When As (R-3m) is measured, the volume is 21.30 Å³/atom (4 K, diffraction). Within PET-OMat-S (machine-learned potential), gray arsenic is found to have a volume of 22.6 Å³/atom.
HfPtSi2 (space group No. 31) was studied in PET-MAD-S 1.6 (machine-learned potential), where its volume equals 15.4 Å³/atom.
SrFe2Ge2O8 (space group No. 147) was studied in PBE+U, where its volume equals 16.1 Å³/atom.
Within PBE, strontiofluorite (strontium fluoride) (remark: doubtful) is found to have a lowest optical phonon at the zone centre (negative if imaginary) of 202.5 cm⁻¹.
Cu2Ni3SbO8 (space group R-3m) was studied in CHGNet 0.3.0 (machine-learned potential), where its bulk modulus equals 105 GPa.
SnGeSiSe6 (space group P2) was studied in PBEsol, where its mean electron mass equals 0.08 m_e.
Within PBE, Li2AgAl (space group Fm-3m) is found to have a lowest optical phonon at the zone centre (negative if imaginary) of 128.9 cm⁻¹.
Within PBEsol, TiSnO (space group No. 156) is found to have an energy of formation of -1.55 eV/atom.